1. Nb2O5 (niobium pentoxide), neutral vacant O site (Vac_O) (site 1 of 5) in a sheet, 28-site supercell: r2SCAN electron affinity 6.36 eV
2. orthorhombic yttrium manganite, (100)-oriented surface, slab thickness = 5.6 Å: PBEsol magnetic moment 0.80 μB/atom
3. monoclinic CuP2 (copper diphosphide) (P21/c, no. 14): B3LYP calculated widest gap near the Fermi level 1.950 eV, calculated gap between filled and empty levels 1.950 eV [measured: band gap = 1.51 eV (optical absorption edge at room temperature)]
4. SbAs (R3m), (11-20) surface, 10.1 Å film: LDA calculated smallest direct gap 0.184 eV
5. Cs2MgTiBr6 (P-3m1): SCAN (remark: doubtful) density of states within about 0.4 eV of the Fermi level 0.294 states/eV per atom, spin polarisation near the Fermi level 100 %
6. orthorhombic InOBr (indium oxybromide) (Pmmn, no. 59), Cd-on-In substitution (Cd_In), 1-in-8 replacement: PBE+D3(BJ) lattice constant a 3.635 Å, lattice constant b 4.123 Å, lattice constant c 8.679 Å, mean distance from the doped site to its 4 nearest neighbours 2.312 Å, change in volume per atom 0.212 %
7. Ta3NbW4 (Pmmm): r2SCAN density of states within about 0.4 eV of the Fermi level 0.712 states/eV per atom, energy of mixing from Ta3W5 and Ta3Nb5 in the Pmmm structure -8.560 meV/atom
8. chalcopyrite silver indium sulfide (I-42d, no. 122): PET-OMAD-S (machine-learned potential) volume 23.9 Å³/atom [measured: volume = 24.16 Å³/atom (diffraction)]
9. orthorhombic In4AlPAs4 (Imm2, no. 44): PET-OMat-S (machine-learned potential) transverse speed of sound in a polycrystal 2.418 km/s, elastic Debye temperature 265.2 K
10. monoclinic InGaAlAsSb2 (Cm, no. 8): MACE-MPA-0 (machine-learned potential) formation energy -0.20 eV/atom
11. monoclinic Ge2Sc2SeTe4 (Cm, no. 8), (010)-oriented surface, slab thickness = 5.8 Å: WC electron affinity 3.70 eV
12. triclinic Sb4STe5 (P1, no. 1), neutral interstitial Sb (Sb_i), 30-atom host supercell, chemical potentials taken from the elemental phases: revPBE+D3(BJ) (remark: doubtful: it includes the strain energy of another functional's geometry) formation energy 1.43 eV
13. triclinic LiZnPTe3Se (P1, no. 1): optB86b-vdW (remark: doubtful: it includes the strain energy of another functional's geometry) formation energy -0.26 eV/atom
14. TiGeO4 (Pnc2), Bi substituting for Ti, 1 in 4: HSE06 calculated widest gap near the Fermi level 1.429 eV, calculated gap between filled and empty levels 0.000 eV
15. orthorhombic WRe3O12 (Pmm2, no. 25): rVV10 lattice constant a 3.775 Å, lattice constant b 3.799 Å, lattice constant c 14.05 Å
16. GaN (gallium nitride), neutral H interstitial (H_i), 36-site supercell: PBEsol largest shift of a host atom 0.426 Å
17. trigonal InAl2P3 (P3m1, no. 156), (11-20)-oriented surface, slab thickness = 8.0 Å: r2SCAN ionization potential 5.83 eV
18. In2SeS (R3m), sheet, 3 layers: PET-MAD-S 1.6+D3(BJ) (machine-learned potential) cleavage energy 0.30 J/m2
19. PtPdTe2Se2 (Pm), sheet, 1 layer: vdW-DF-cx (remark: doubtful) ionization potential 5.56 eV
20. hexagonal LaPd5 (P6/mmm, no. 191), neutral vacant Pd site (Vac_Pd) (6-fold site), 36-site supercell: PBEsol density of states within about 0.4 eV of the Fermi level 0.708 states/eV per atom
21. bixbyite indium oxide, neutral vacant In site (Vac_In) (site 2 of 2), in the indium-rich limit, using a cell of 40 atoms: PBEsol (remark: doubtful: it includes the strain energy of another functional's geometry) formation energy 9.02 eV
22. cubic MnFe3 (Pm-3m, no. 221), neutral C interstitial (C_i), 32-site supercell: PBEsol (remark: doubtful) largest shift of a host atom 0.126 Å
23. hexagonal Nb2MoCN2 (P-6m2, no. 187), In-on-Mo substitution (In_Mo), 1-in-4 replacement: SCAN density of states within about 0.4 eV of the Fermi level 0.358 states/eV per atom
24. rhombohedral AgCuAl2 (R3m, no. 160), (11-20)-oriented surface, slab thickness = 8.6 Å: PBE work function 4.07 eV
25. rhombohedral RbLaO2 (R-3m, no. 166), neutral vacant Rb site (Vac_Rb), 28-site supercell: PBE net spin moment of the cell 0.999 μB, largest spin moment on one atom 0.076 μB
26. InP (indium phosphide): PET-OMat-S (machine-learned potential) volume 26.5 Å³/atom [measured: volume = 25.41 Å³/atom (diffraction)]
27. AlB2N3 (I-4m2): r2SCAN+rVV10 hole mass (harmonic mean over directions) 0.754 m_e
28. rhombohedral SnSi9 (R3m, no. 160), Al-on-Sn substitution (Al_Sn), 1-in-4 replacement: PBEsol (remark: doubtful: the moment doesn't fit the electron count, so bands are partly filled on this k-mesh) calculated gap between filled and empty levels 0.000 eV
29. Bi2Te3 (R-3m), sheet, 2 layers: HSE06 calculated band gap 0.87 eV [measured: Bi2Te3 (R-3m): band gap = 0.1 eV (film, 2 layers, Scanning tunnelling spectroscopy)]
30. trigonal ScAl3N4 (P3m1, no. 156), (11-20)-oriented surface, slab thickness = 6.4 Å: r2SCAN ionization potential 5.22 eV
31. cubic V6IrCo (Pm-3, no. 200): PBEsol density of states within about 0.4 eV of the Fermi level 0.908 states/eV per atom
32. monoclinic Ti5CN4 (C2/m, no. 12), neutral vacant Ti site (Vac_Ti) (next to 2 C and 4 N), 30-atom host supercell, chemical potentials taken from the elemental phases: PBEsol formation energy 4.85 eV